DFT results

compound; lab value; method; volume [Å³/atom]
B2 GaCo; volume 11.92 Å³/atom (diffraction); WC; 12